DFT results

Within LDA, TiRh (Cmmm) is found to have an average DOS within approximately ±0.4 eV of the Fermi level of 0.999 states/eV per atom.
AuGaSe2 (P42/m) (+2% biaxial strain in the (110) plane) was studied in HSE06, where its calculated minimum vertical band gap equals 3.753 eV.
Measurements on unstrained Rb2SnCl6 (Fm-3m) find a refractive index of 1.658 (at 589 nm). Within r2SCAN+D3(BJ), vacancy-ordered double perovskite Rb2SnCl6 (+2% uniaxial strain along [001], other dimensions held) is found to have a lowest zone-center optical phonon frequency (negative if imaginary) of 24.89 cm⁻¹, a mean high-frequency relative permittivity of 2.774, a zero-frequency electronic refractive index (directional average) of 1.666 and a birefringence n∥ − n⊥ relative to the optic axis of -0.001.
AuGaTe2 (P1) was studied in rVV10, where its formation enthalpy equals -0.14 eV per atom.
Within LDA, YFe2SiGe (I4mm) (remark: doubtful) is found to have a maximum spin magnetic moment on a single atom of 0.000 μ_B.
AlNO4 (P21) was studied in r2SCAN, where its formation enthalpy equals -1.06 eV per atom.
LiCuZnSnS2Se2 (P1) was studied in ωB97X (remark: doubtful: the cell isn't fully relaxed), where its excess enthalpy over a mechanical mixture of C2 Cu2ZnSnS2Se2 and C2 Li2ZnSnS2Se2 equals 0.561 meV atom⁻¹.
Within PBEsol, Nb2Ru (P-3m1) (at 6 GPa) is found to have a lowest zone-center optical phonon frequency (negative if imaginary) of 172.8 cm⁻¹.
Zr2AlSi2 (C2/c) was studied in LDA (remark: doubtful: it includes the strain energy of another functional's geometry), where its formation enthalpy equals -0.80 eV per atom.
9R-BaSiO3 (+2.4% biaxial strain in the (11-20) plane) was studied in HSE06, where its calculated energy gap equals 4.94 eV.
Within PBEsol, MgPb5SSe5 (P2/m) (+4.5% biaxial strain in the (001) plane, other dimensions held) is found to have an E_strain of 36.43 meV atom⁻¹ and an average in-plane stress (tensile positive) of 4.290 GPa.
ordered Mg0.75Cd0.25O (C2/m) was studied in PBEsol on HSE06 bands + spin-orbit coupling, where its one-third of the trace of the electron mobility tensor at 300 K equals 206.3 cm2/V·s.
As measured, VIr (P4/mmm) has a volume of 14.00 Å³/atom (diffraction). tetragonal VIr was studied in OFR2, where its mean atomic volume equals 13.5 Å³ per atom.
Cs3AuSeS (R3c) was studied in r2SCAN, where its electron band mass equals 0.46 mₑ.
In5GaAsPSb4 (Cm) was studied in PET-MAD-S 1.6 (machine-learned potential), where its G_VRH equals 23.57 GPa, its Young's modulus (Voigt–Reuss–Hill average) equals 60.85 GPa, its highest phonon frequency at q = 0 for the cell used in the calculation equals 290.7 cm⁻¹, its excess enthalpy over a mechanical mixture of Cm In5GaAs2Sb4 and Cm In5GaP2Sb4 equals -0.504 meV atom⁻¹, its isotropic Poisson ratio (VRH) equals 0.291 and its hardness (Vickers, empirical estimate) equals 3.559 GPa.
TiCu2Al (F-43m) was studied in LDA, where its average DOS within approximately ±0.2 eV of the Fermi level equals 0.587 states/eV per atom and its ⟨vF⟩ equals 3.275 10⁵ m/s.